At the r2SCAN level, cesium aluminate (CsAlO2) (Fd-3m) shows a net magnetization of 0.00 μB/atom. According to rev-vdW-DF2, HgO (C2/c) has a calculated band-gap energy of 1.24 eV. Experiment gives HgO (montroydite, Pnma) a band gap of 1.9 eV. At the r2SCAN level, KScSe2 (R-3m) shows an ε_inf of 5.82. At the PBE level, CsScCl3 (P63/mmc) shows an average volume per atom of 30.5 Å³ per atom. In experiments on CsScCl3 (P63/mmc), the volume is 28.28 Å³/atom (diffraction).